cubic In3Ca (Pm-3m, cubic)
functional: PET-OMat-S (machine-learned potential)
bulk modulus: 37 GPa

trigonal LaRbSe2 (P-3m1, trigonal)
functional: PBEsol
bulk modulus: 33 GPa

Cu2ZrBi2 (P-3m1)
functional: HSE06
bulk modulus: 33 GPa

trigonal TiHf2GeC4 (P3m1, trigonal)
functional: MACE-MPA-0+D3(BJ) (machine-learned potential)
remark: doubtful: it relaxed to a cell whose proportions differ from the given one's by over 8%
bulk modulus: 130 GPa

monoclinic Bi2In4Ca (C2/m, monoclinic)
functional: PBEsol
bulk modulus: 44 GPa

BSi2P (I-42d)
functional: PBEsol
bulk modulus: 124 GPa

hexagonal MnTe2 (P63/mmc, hexagonal)
functional: rVV10
remark: not the ground state
bulk modulus: 35 GPa
observed: MnTe2 (Pa-3): bulk modulus 34.6 GPa (high-pressure neutron powder diffraction)

cubic Ag3CrSe4 (P-43m, cubic)
functional: HSE06
remark: doubtful: the cell isn't fully relaxed
bulk modulus: 18 GPa

tetragonal Al2In2ScZr3 (I4mm, tetragonal)
functional: PET-MAD-S 1.6 (machine-learned potential)
bulk modulus: 87 GPa

rhombohedral AlIrMo3Nb3 (R3, rhombohedral)
functional: PBEsol
bulk modulus: 234 GPa

SnPt3S8 (C2/m)
functional: rVV10
bulk modulus: 48 GPa

Gd6TeO12 (R-3)
functional: HSE06
bulk modulus: 147 GPa

tetragonal CaKRbH4 (I4mm, tetragonal)
functional: SevenNet-l3i5 (machine-learned potential)
bulk modulus: 19 GPa

Sb2SiO5 (Cmc21)
functional: MACE-MPA-0+D3(BJ) (machine-learned potential)
bulk modulus: 75 GPa

triclinic Ga4Te3Se3 (P1, triclinic)
functional: PET-OMat-S (machine-learned potential)
bulk modulus: 22 GPa

Ga2AlPSb2 (P3m1)
functional: HISS
bulk modulus: 67 GPa

BaSr3S4 (P4/mmm)
functional: PET-OMAD-S (machine-learned potential)
bulk modulus: 49 GPa

tetragonal Fe4W (I4/mmm, tetragonal)
functional: PET-OMat-S (machine-learned potential)
bulk modulus: 191 GPa

trigonal ZnHg2BeS4 (P3m1, trigonal)
functional: PBEsol
bulk modulus: 67 GPa

cubic Ag5Sc (F-43m, cubic)
functional: SevenNet-0 (machine-learned potential)
bulk modulus: 90 GPa

tetragonal InAgI4 (I-4, tetragonal)
functional: PBEsol
bulk modulus: 7 GPa

cubic Zn7Hf (Fm-3m, cubic)
functional: HSE06
bulk modulus: 80 GPa

Hf2TaAl (P4/mmm)
functional: PBEsol
bulk modulus: 135 GPa

orthorhombic AlInS3 (Cmc21, orthorhombic)
functional: rVV10
bulk modulus: 40 GPa